First-principles data

Ba3IrIn (P2_1/c) by r2SCAN+rVV10 → bulk modulus B 20 GPa
CuCd2GaS4 (I-4) by r²SCAN → calculated band gap Eg 0.97 eV
L12 La3In (Pm-3m), (110) surface by r²SCAN → workfunction 2.78 eV
ScAuGe (P6_3mc) by r2SCAN+rVV10 → shear modulus G 53 GPa, Young's modulus 138 GPa
Sm2MnTiO6 (P2_1/c) by r2SCAN+U+rVV10 (remark: 4f moments left out) → net magnetization 0.00 μ_B/atom
LaMg12 (I4/mmm) by r²SCAN → net magnetization 0.00 μ_B/atom
Y10C3Sb4 (I4/mmm) by r²SCAN → formation energy from the elements -0.86 eV/atom
In7Te10 (R32), F_i center by the study of a defect (r2SCAN+rVV10, against HSE06's band edges) → defect formation energy E_f (EF at midgap, most favorable chemical potentials) 0.56 eV, formation energy of the interstitial with the Fermi level at midgap, referenced to the pure element -3.00 eV
AuVP2Se6 (P1) by r2SCAN+rVV10 (remark: the magnetic order is undecided) → net magnetization 0.20 μ_B/atom
TlAg2GaSe4 (I-4) by the study of doping limits (r2SCAN, against HSE06's band edges) → n-type Fermi-level pinning position below the conduction band edge -0.332 eV, p-type doping limit relative to the valence band maximum 0.12 eV
K3Tl3Bi2 (Cmcm), (010) surface by r²SCAN (remark: on (010), next to Tl) → H2 dissociated-state energy with the fragments next to each other (r2SCAN meta-GGA) 0.68 eV
Mg8In (I4/mmm) by r²SCAN → formation energy from the elements -0.04 eV/atom
Tb2Ni2Al (Cmmm), (111) slab, spin polarisation off by r²SCAN → workfunction 3.63 eV
potassium orthotungstate (C2/m), V_O^{0} center, in the oxygen-rich limit by r²SCAN → E_form 5.06 eV
ZrTa2N (P4/nmm) by r²SCAN → density 12.78 g/cm^3, decomposition energy (negative if stable) 11 meV per atom, atomization energy per atom 7.57 eV/atom, electronic DOS g(EF) 0.72 per eV per atom
Gd3GaO (Pm-3m) by r2SCAN+rVV10 → calculated band gap Eg 0.00 eV
Y3GaO6 (Cmc21) by r2SCAN+rVV10 → calculated band gap Eg 4.38 eV [lab value: band gap = 5.49 eV (powder, UV-visible absorption)]
NiZr12Sn3O32 (P1) by PBE0 → density 6.05 g/cm^3, decomposition energy (negative if stable) 80 meV per atom
Ba2Sr2As2O (I4/mmm) by r²SCAN → V/N 29.7 A^3/atom
ScHf4N5 (R-3m) by r²SCAN → equilibrium crystal shape (ECS) elongation 1.01, flatness of the equilibrium crystal habit 1, dominant facet family's share of the equilibrium crystal shape (ECS) area 86 %, weighted surface energy γ̄ (Wulff shape) 1.67 J/m², ΔEf (5 nm particle) -1.798 eV/atom, sphericity of the Wulff shape 0.82
burnt lime, (100) slab, against: CdTe by band alignment (HSE06, as a correction to r2SCAN+rVV10) → ΔEc relative to CdTe (HSE06, most stable surface) 4.49 eV, hole barrier height Φh from CdTe (HSE06, most stable facet) -0.75 eV, minimum band offset relative to CdTe (HSE06) -0.75 eV
Pd2Te3 (R-3m) by r2SCAN+rVV10 → V/N 23.6 A^3/atom
Sr8Sb5I (I-4) by r2SCAN+rVV10 → calculated band gap Eg 1.60 eV
NaNdO2 (I4_1/amd) by HSE (remark: 4f levels left out) → calculated minimum vertical gap between the valence and conduction bands 4.99 eV